Simulation summary

Formula	Symmetry	Case	Theory	Remark	Result	lab value
Mg6NbO8	Pmma	-	r2SCAN meta-GGA	-	formation enthalpy -2.90 eV atom⁻¹	-
w-BN	P63mc	-	r2SCAN meta-GGA	-	V/N 5.9 Å3/atom	BN (F-43m): volume 5.91 Å³/atom (diffraction)
CeS6Ta3	R32	-	r2SCAN meta-GGA	the magnetic order is undecided	volume magnetization μ0M 0.06 T	-
N4Sc2Ti3	Immm	spin-orbit: if heavy	phonons alone in r2SCAN, at 300 K	-	phonon contribution to the electrical resistivity at 300 K at the r2SCAN level, with any spin-orbit coupling (SOC) correction included 44.56 uOhm cm; electron mean free path λ at 300 K (r2SCAN, with any SOC correction) 4.7 nm	-
Be4MgPt	F-43m	-	r2SCAN meta-GGA	-	V/N 10.2 Å3/atom	-
As2Bi2Sr3	Fdd2	temperature: 300	PET-OMAD, anharmonic (SCPH), static frequency at 300 K, on a structure that the potential relaxed and DFT didn't	-	static frequency of the lowest Γ-point optical phonon at 300 K from SCPH with a machine-learned potential 24 cm⁻¹	-
Cs4KSiBiAs2	P21/m	temperature: 300	HSE06 hybrid DFT	-	κL along c at 300 K (HSE06, phonon BTE) 0.19 W/m·K	-
BiSe2Ta	P-6m2	-	r2SCAN+rVV10	-	calculated electronic band gap 0.00 eV	-